First-principles data

Sm2Ti2O5S2 in I4/mmm by vdW-DF3-opt2 -> V/N 15 Å^3/atom [lab value: volume 15.22 Å³/atom (diffraction)]
B6P in R-3m by optB88-vdW -> formation enthalpy -0.3 eV/atom [lab value: formation enthalpy -129.7 kJ/mol (298 K, from white phosphorus; uncertainty up to 25 kcal/mol; assumed Debye temperature used, vapour equilibrium)]
D8m Cr5Si3 by revTPSS -> lattice parameter along the a axis 9.000 Å, unit-cell edge length c 4.531 Å [lab value: a = 9.17, c = 4.636 Å (tetragonal, X-ray diffraction)]
thenardite-type Cd2SiO4 by AM05, Reuss's bound, as under hydrostatic pressure -> compression modulus 109 GPa [lab value: bulk modulus 119.2 GPa (single crystal, 298 K, single-crystal X-ray diffraction in a diamond-anvil cell to 9.51 GPa)]
γ′-Ni3Al in Pm-3m by optB86b-vdW -> m_spin(Ni) 0.26 Bohr magnetons [lab value: ordered moment 0.075 μB (cubic Cu3Au type (L1_2), for Ni, magnetisation)]
KSb5S8 in Pc by PBE0 -> computed direct band gap 3.05 eV [lab value: optical gap 1.82 eV (crystalline)]
α-BiTaO4 by vdW-DF-cx -> formation enthalpy -2.3 eV/atom
monoclinic GaTe in C2/m by B3LYP (remark: it relaxed far from the starting structure) -> static ε_r 7 [lab value: static permittivity 9.66 (monoclinic, in the basal plane)]
RbPb2Cl5 in P21/c, structure relaxed with r2SCAN+rVV10 by an optimally tuned hybrid with spin-orbit coupling -> computed electronic band gap 5.2 eV [lab value: band gap 4.83 eV (monoclinic)]
K2ReH9 in P-62m by RPBE -> formation enthalpy -0.2 eV/atom
Bi4Si3O12 in I-43d by revPBE -> V/N 16 Å^3/atom [lab value: volume 14.38 Å³/atom (diffraction)]
Y3Ga5O12 in Ia-3d by RPBE -> formation enthalpy -2.4 eV/atom